Calculations on Cs₃InSn₃Zn (No. 11) with HSE yield a theoretical lowest direct bandgap of 0.85 eV and a theoretical band gap with SOC of 0.70 eV.
Calculations on BiIn₂O₆Y (No. 57) with r2SCAN+rVV10 yield a ρ of 7.47 g/cm³, an energy above the lowest-energy combination of other phases of 17 meV/atom and an E_coh of 5.19 eV atom⁻¹.
As measured, B6O13Zn4 (I-43m) has a bulk modulus of 196 GPa (from ultrasonic elastic constants). Calculations on B₆O₁₃Zn₄ (No. 217) with the RPA on the bulk modulus (on r2SCAN's orbitals) yield a bulk modulus in the random-phase approximation of 201 GPa.
With r2SCAN+rVV10, we obtain for In₂NiSb₃ (No. 15) a formation energy per atom of -0.13 eV atom⁻¹.
Calculations on Ca2Fe3Si4 (Cmcm) (double counting: fixed, bands: pbesol, kelvin: 600) with PBEsol+DMFT at 600 K with a fixed double counting yield a proportion of states on the magnetic ions at the poorer edge of the DMFT band gap, defined as 0 if the gap is absent or set by a broad band of 0.00 %.
In the lab, BaCuB2O5 (C2) shows a volume of 13.04 Å³/atom (diffraction). With r2SCAN+U, we obtain for BaCuB2O5 (C2) an average volume per atom of 13.2 Å³ per atom.
Calculations on B₃CoFe₃ (No. 62) with r²SCAN yield an energy above the lowest-energy combination of other phases of 46 meV/atom, an E_coh of 5.55 eV atom⁻¹ and a density of states at the Fermi level of 0.51 per eV per atom.
With r2SCAN+rVV10, we obtain for Mn₂S₅SiZn (No. 14) a total magnetic moment per atom of 0.00 Bohr magnetons per atom.